Simulation summary

crystal  symmetry  system  functional  remark  E_f [eV atom⁻¹]  measured
Cr-Pt compound CrPt  P4/mmm  -  RPA@PBEsol  doubtful: it includes the strain energy of another functional's geometry  -0.28  -
Ca-Zn-Cu-Sn compound Ca4ZnCu5Sn2  Amm2  -  r2SCAN+D3(BJ)  doubtful: it includes the strain energy of another functional's geometry  -0.30  -
1T-titanium disulfide  -  -  r2SCAN+D3(BJ)  -  -1.58  formation enthalpy -426.9 kJ/mol (powder, combustion calorimetry)
Ti2MoGe2Si4  C222  -  DFT (r2SCAN)  -  -0.42  -
Ti-Cu-Al compound TiCu2Al4  R-3m  -  DFT (r2SCAN)  -  -0.30  -
GaAl2As3 (gallium aluminum arsenide)  P3m1  -  PET-OMat-S (machine-learned potential)  -  -0.43  -
K2SrZn2Se3S  P1  P1-type order, 41% pairs of dissimilar atoms  DFT (PBEsol)  doubtful: it relaxed to a cell whose proportions differ from the given one's by over 8%  -1.18  -
Sc-Ag-Tl-Al compound Sc4Ag2TlAl  R-3m  -  PET-OMat-S (machine-learned potential)  -  -0.34  -